Computed values

compound	symmetry	case	theory	remark	result	experiment
ordered MoTe<sub>0.75</sub>S<sub>1.25</sub>	Cm, no. 8	-1.5% isotropic strain within the (100) plane	GGA-PBE	-	computed energy gap 0.40 eV	-
ReWS<sub>4</sub>	P-6m2, no. 187	at a pressure of 1 GPa	rSCAN	-	spin polarization around the Fermi energy 75.59 %; largest local magnetic moment (spin contribution) 0.725 μB	-
cubic GaP	-	under +4.5% shear between [110] and [001]	PBEsol+D3(BJ)	-	direction-averaged hole mass m<sub>h</sub> (harmonic mean) 0.219 mₑ; ΔE vs. the undeformed cell 8.343 meV atom⁻¹; stress in shear 2.950 GPa	unstrained GaP (F-43m): hole mass = 0.6 m_e (single value)
m-HfO<sub>2</sub>	-	-	GGA-PBE	-	m<sub>e</sub>* 1.44 mₑ	-
Ba<sub>3</sub>Si<sub>6</sub>N<sub>4</sub>O<sub>9</sub>	P3, no. 143	+3% biaxial strain parallel to (0001), zero out-of-plane strain	GGA-PBEsol	-	⟨d<sub>NN</sub>⟩ 1.811 Å; shortest center-to-vertex distance in the Ba coordination polyhedron 2.694 Å; longest center-to-vertex distance in the Ba coordination polyhedron 3.217 Å	-
Sr3WV2O9	P63/mmc	-	PBE+U	-	net magnetization 0.00 μB per atom	-
Ta<sub>2</sub>O<sub>5</sub>	Cm, no. 8	+1.6% axial strain in the [001] direction	GGA-PBE	-	a-axis length 12.76 Å; lattice constant b 7.058 Å; c lattice constant 7.324 Å; ρ<sub>calc</sub> 7.896 g/cm³; ⟨d<sub>NN</sub>⟩ 1.953 Å; shortest center-to-vertex distance in the Ta coordination polyhedron 1.872 Å	unstrained Ta2O5 (phase not stated): density = 8.2 g/cm³ (printed as specific gravity)
IrTaBa<sub>2</sub>O<sub>6</sub>	P4/mmm, no. 123	+4.5% biaxial strain parallel to (001), zero out-of-plane strain	r²SCAN	doubtful: the average over energy may be far from the value at the Fermi level itself, and can even change the other way	DOS within ~0.2 eV of E<sub>F</sub> 0.189 states/eV per atom	-
SnHfPb<sub>2</sub>O<sub>6</sub>	Pmm2, no. 25	cell parameters taken from Pb<sub>2</sub>TiSnO<sub>6</sub>	GGA-PBEsol	-	direction-averaged hole mass m<sub>h</sub> (harmonic mean) 0.543 mₑ	-
NiZr	P4/mmm, no. 123	at a pressure of 7.5 GPa	GGA-PBEsol	-	DOS within ~0.2 eV of E<sub>F</sub> 1.092 states/eV per atom; avg. Fermi velocity v<sub>F</sub> 4.578 10⁵ m/s; H − H(P4/nmm) -98.09 meV atom⁻¹	-
GeBi<sub>2</sub>Te<sub>4</sub>	-	two-dimensional crystal, +1% in-plane biaxial strain	MACE-MPA-0 (machine-learned potential)	-	min. optical phonon freq. at Γ (imag. as negative) 25.41 cm⁻¹	-
Mo<sub>3</sub>TaS<sub>8</sub>	-	two-dimensional crystal	r²SCAN	-	work function 6.00 eV	-
ordered Mo<sub>0.5</sub>W<sub>0.5</sub>Se<sub>2</sub>	P-3m1, no. 164	[11-20] axis strained by +2.4%, remaining dimensions unchanged	GGA-PBE	-	direction-averaged hole mass m<sub>h</sub> (harmonic mean) 0.871 mₑ	-
gray Se	-	-	r²SCAN+D3(BJ)	-	average volume per atom 27.1 Å³/atom	volume = 27.10 Å³/atom (diffraction)
MoVS<sub>2</sub>Te<sub>2</sub>	P-6m2, no. 187	cell parameters taken from WMoS<sub>2</sub>Te<sub>2</sub>	PBE+D3(BJ)	-	⟨d<sub>NN</sub>⟩ 2.548 Å; average distance from the V site to its 6 nearest neighbors 2.394 Å	-
Nb<sub>2</sub>TaAsO<sub>10</sub>	Pm, no. 6	-3% axial strain in the [010] direction	GGA-PBEsol	-	average volume per atom 13.1 Å³/atom	-
Ta2MoCN2	Amm2	-	AM05	-	computed energy gap 0.00 eV	-
SiO<sub>2</sub>	C2, no. 5	-1% axial strain in the [010] direction	optB88-vdW	-	average volume per atom 17.0 Å³/atom	unstrained SiO2 (P3221): volume = 12.56 Å³/atom (298 K, diffraction)
TiZr<sub>2</sub>HfO<sub>8</sub>	Pm, no. 6	+1.2% axial strain in the [100] direction	GGA-PBEsol	-	direction-averaged hole mass m<sub>h</sub> (harmonic mean) 2.708 mₑ; ΔE vs. the undeformed cell 0.503 meV atom⁻¹; applied uniaxial stress (σ > 0 for tension) 0.738 GPa	-
WTiO4	Cmmm	-0.5% biaxial strain in the (100) plane	PET-OMAD-S (machine-learned potential)	-	average volume per atom 10.7 Å³/atom	-
ScLuSi<sub>2</sub>O<sub>7</sub>	C2, no. 5	-	r²SCAN	-	m<sub>e</sub>* 2.17 mₑ	-
Ru<sub>2</sub>Mo	Fd-3m, no. 227	-	PET-OMAD-S (machine-learned potential)	-	E<sub>f</sub> 0.35 eV per atom	-
Cu<sub>7</sub>AgO<sub>4</sub>	P2/m, no. 10	+0.75% isotropic strain within the (010) plane	GGA-PBEsol	-	longest center-to-vertex distance in the Cu coordination polyhedron 1.853 Å; ε<sub>zz</sub> (z normal to the (010) plane) -1.313 %	-
Al<sub>2</sub>ScLuO<sub>6</sub>	P4/mmm, no. 123	at a pressure of 2.5 GPa	GGA-PBE	-	average volume per atom 9.7 Å³/atom	-